crystal	space group	system	experimental value	method	result
LiCrO$_{2}$ (lithium chromite)	C2/m	-	-	PBEsol	ρ$_{calc}$ 4.462 g/cm³; mean nearest-neighbour distance 2.001 Å; length of lattice vector a 4.849 Å; length of lattice vector b 2.905 Å; unit cell dimension c 5.074 Å; lattice parameter β (conventional cell) 108.7 deg
Sn$_{2}$NiCo	Pnnm	-	-	PBE	ρ$_{calc}$ 8.480 g/cm³; mean nearest-neighbour distance 2.594 Å; length of lattice vector a 5.167 Å; length of lattice vector b 6.879 Å; unit cell dimension c 3.912 Å; average Sn-site bond length (8 nearest neighbors) 2.819 Å
VMo2N3	P-6m2	-	-	PBEsol	ρ$_{calc}$ 8.373 g/cm³; mean nearest-neighbour distance 2.117 Å; length of lattice vector a 2.809 Å; unit cell dimension c 8.265 Å; average Mo-site bond length (6 nearest neighbors) 2.150 Å
Ta$_{2}$CN	P3m1	-	-	PBEsol	ρ$_{calc}$ 12.15 g/cm³; mean nearest-neighbour distance 2.027 Å; length of lattice vector a 3.231 Å; average Ta-site bond length (4 nearest neighbors) 2.062 Å
MnPdCoFe	Pmmm	-	-	PBEsol	ρ$_{calc}$ 9.680 g/cm³; mean nearest-neighbour distance 2.554 Å; length of lattice vector a 3.595 Å; length of lattice vector b 3.627 Å; unit cell dimension c 3.632 Å; average Mn-site bond length (12 nearest neighbors) 2.559 Å
As$_{2}$S$_{3}$ (arsenious sulfide)	R$\bar{3}$m	-	As2S3 (orpiment, P21/c): density = 3.5 g/cm³	PBE+D3(BJ)	ρ$_{calc}$ 4.127 g/cm³; mean nearest-neighbour distance 2.522 Å; length of lattice vector a 3.600 Å; unit cell dimension c 26.46 Å; average As-site bond length (6 nearest neighbors) 2.576 Å
NaCoO2	Pmmn	-	-	PBE	ρ$_{calc}$ 4.427 g/cm³; mean nearest-neighbour distance 1.996 Å; length of lattice vector a 2.846 Å; length of lattice vector b 4.819 Å; unit cell dimension c 6.231 Å; smallest separation between any cobalt atom and another atom 1.883 Å
GdMnInO4	I4mm	-	-	PBEsol	ρ$_{calc}$ 7.476 g/cm³; mean nearest-neighbour distance 2.073 Å; length of lattice vector a 3.827 Å; unit cell dimension c 11.86 Å; average Mn-site bond length (4 nearest neighbors) 1.919 Å
Ta$_{2}$SrNaO$_{6}$	Cmmm	-	-	r2SCAN	ρ$_{calc}$ 7.456 g/cm³; mean nearest-neighbour distance 2.134 Å; length of lattice vector a 7.935 Å; length of lattice vector b 7.952 Å; unit cell dimension c 4.013 Å; average Ta-site bond length (6 nearest neighbors) 2.002 Å
Pb$_{8}$NaK$_{3}$	P3m1	-	-	PBE	ρ$_{calc}$ 7.000 g/cm³; mean nearest-neighbour distance 3.525 Å; length of lattice vector a 6.710 Å; unit cell dimension c 10.94 Å; mean distance between the Pb site and its first-shell neighbors 3.623 Å
InP (indium monophosphide)	-	+1% biaxial strain in the (001) plane	unstrained InP (cubic, F-43m): density = 4.79 g/cm³	PBE	ρ$_{calc}$ 4.535 g/cm³; mean nearest-neighbour distance 2.588 Å; shortest bond length from P to its first coordination sphere 2.588 Å; longest P–neighbour distance in the first coordination sphere 2.588 Å; perpendicular strain ε$_{⊥}$ along the (001) normal -1.063 %
WSi$_{2}$C$_{3}$	P3m1	-	-	PBE	ρ$_{calc}$ 6.770 g/cm³; mean nearest-neighbour distance 1.922 Å; length of lattice vector a 3.105 Å; unit cell dimension c 16.22 Å; average W-site bond length (4 nearest neighbors) 2.053 Å
SnTa2CGe2	I-4m2	-	-	PBEsol	ρ$_{calc}$ 8.291 g/cm³; mean nearest-neighbour distance 2.342 Å; length of lattice vector a 3.835 Å; unit cell dimension c 17.38 Å; average Ta-site bond length (2 nearest neighbors) 2.046 Å
Zr4CdGeC2	P-6m2	-	-	PBE	ρ$_{calc}$ 6.817 g/cm³; mean nearest-neighbour distance 2.486 Å; length of lattice vector a 3.333 Å; unit cell dimension c 14.53 Å; average Cd-site bond length (12 nearest neighbors) 3.270 Å
HfW2VO8	P-4m2	-	-	r2SCAN	ρ$_{calc}$ 8.352 g/cm³; mean nearest-neighbour distance 1.971 Å; length of lattice vector a 3.934 Å; unit cell dimension c 9.314 Å; average W-site bond length (6 nearest neighbors) 1.996 Å
Hg$_{2}$Na	P6/mmm	-	density = 9.94 g/cm³ (modified AlB2 type), a = 5.029, c = 3.23 Å (modified AlB2 type)	PBE	ρ$_{calc}$ 9.007 g/cm³; mean nearest-neighbour distance 3.115 Å; length of lattice vector a 5.198 Å; unit cell dimension c 3.342 Å; average Na-site bond length (14 nearest neighbors) 3.422 Å
Nb$_{2}$Hf$_{2}$ZrN$_{5}$	R3m	-	-	PBE	ρ$_{calc}$ 10.26 g/cm³; mean nearest-neighbour distance 2.236 Å; length of lattice vector a 3.180 Å; unit cell dimension c 39.02 Å; average Hf-site bond length (6 nearest neighbors) 2.251 Å
MnPd2Sb	P4/mmm	P4/mmm order with 33% unlike pairs	-	PBE	ρ$_{calc}$ 9.428 g/cm³; mean nearest-neighbour distance 2.794 Å
Zn$_{3}$MgGeO$_{6}$	R3m	-	-	PBE	ρ$_{calc}$ 5.043 g/cm³; mean nearest-neighbour distance 1.983 Å; length of lattice vector a 3.270 Å; unit cell dimension c 41.49 Å; average Ge-site bond length (7 nearest neighbors) 2.080 Å
Sn4SSe3	Imma	-	-	PBEsol	ρ$_{calc}$ 6.056 g/cm³; mean nearest-neighbour distance 2.912 Å; length of lattice vector a 5.856 Å; length of lattice vector b 5.856 Å; unit cell dimension c 23.78 Å; average Sn-site bond length (6 nearest neighbors) 2.944 Å
NaBiZr2O6	P4mm	-	-	PBE	ρ$_{calc}$ 5.756 g/cm³; mean nearest-neighbour distance 2.115 Å; length of lattice vector a 5.857 Å; unit cell dimension c 4.293 Å; mean distance between the Zr site and its first-shell neighbors 1.953 Å
Al$_{4}$RuNiIr$_{2}$	Cmmm	-	-	PBEsol	ρ$_{calc}$ 10.47 g/cm³; mean nearest-neighbour distance 2.541 Å; length of lattice vector a 5.890 Å; length of lattice vector b 11.80 Å; unit cell dimension c 2.977 Å; average Ru-site bond length (8 nearest neighbors) 2.534 Å
HfZrPb$_{2}$O$_{6}$	P4/mmm	-	-	PBE	ρ$_{calc}$ 8.914 g/cm³; mean nearest-neighbour distance 2.259 Å; length of lattice vector a 4.173 Å; unit cell dimension c 8.346 Å; average Hf-site bond length (6 nearest neighbors) 2.086 Å
MgZnSn2O6	R3	-	-	PBEsol	ρ$_{calc}$ 6.172 g/cm³; mean nearest-neighbour distance 2.035 Å; length of lattice vector a 5.290 Å; unit cell dimension c 14.09 Å; average Sn-site bond length (6 nearest neighbors) 2.086 Å
Be$_{2}$HgS$_{2}$Se	Imm2	-	-	PBEsol	ρ$_{calc}$ 5.553 g/cm³; mean nearest-neighbour distance 2.191 Å; length of lattice vector a 3.623 Å; length of lattice vector b 11.20 Å; unit cell dimension c 5.331 Å; average Be-site bond length (4 nearest neighbors) 2.153 Å
TlCsF$_{3}$	Fm$\bar{3}$m	-2% biaxial strain in the (001) plane	-	LDA	ρ$_{calc}$ 6.651 g/cm³; mean nearest-neighbour distance 2.393 Å; shortest bond length from Cs to its first coordination sphere 3.236 Å; longest Cs–neighbour distance in the first coordination sphere 3.286 Å; perpendicular strain ε$_{⊥}$ along the (001) normal 1.110 %
rock-salt scandium(III) nitride	Fm$\bar{3}$m	-1.2% uniaxial strain along [110]	unstrained ScN (cubic, Fm-3m): density = 4.21 g/cm³ (theoretical density)	PBEsol	ρ$_{calc}$ 4.433 g/cm³; mean nearest-neighbour distance 2.221 Å; shortest bond length from N to its first coordination sphere 2.221 Å; longest N–neighbour distance in the first coordination sphere 2.238 Å; mean ε$_{trans}$ 0.227 %
2H-gallium monoarsenide	-	-	a = 3.989, c = 6.564 Å (powder); GaAs (cubic, F-43m): density = 5307 kg/m³ (single crystal)	PBE	ρ$_{calc}$ 5.067 g/cm³; mean nearest-neighbour distance 2.485 Å; length of lattice vector a 4.050 Å; unit cell dimension c 6.674 Å; smallest separation between any gallium atom and another atom 2.485 Å
Ti$_{2}$SrPbO$_{6}$	Amm2	-	-	PBE	ρ$_{calc}$ 5.916 g/cm³; mean nearest-neighbour distance 1.990 Å; length of lattice vector a 3.820 Å; length of lattice vector b 7.651 Å; unit cell dimension c 9.346 Å; average Pb-site bond length (12 nearest neighbors) 2.951 Å
AlNbHfC	P$\bar{3}$m1	-	-	PBEsol	ρ$_{calc}$ 8.416 g/cm³; mean nearest-neighbour distance 2.374 Å; length of lattice vector a 3.172 Å; unit cell dimension c 14.06 Å; average Hf-site bond length (3 nearest neighbors) 2.226 Å
Al$_{3}$GaAs$_{3}$P	R3m	-	-	r2SCAN	ρ$_{calc}$ 3.797 g/cm³; mean nearest-neighbour distance 2.422 Å; length of lattice vector a 3.976 Å; unit cell dimension c 38.94 Å; average P-site bond length (4 nearest neighbors) 2.402 Å
Mg$_{2}$GeO$_{4}$ (magnesium orthogermanate)	Fd$\bar{3}$m	+2% biaxial strain in the (110) plane	unstrained Mg2GeO4 (spinel, Fd-3m): density = 4.38 g/cm³	PBEsol	ρ$_{calc}$ 4.245 g/cm³; mean nearest-neighbour distance 1.880 Å; shortest bond length from O to its first coordination sphere 1.798 Å; longest O–neighbour distance in the first coordination sphere 1.805 Å; perpendicular strain ε$_{⊥}$ along the (110) normal -1.149 %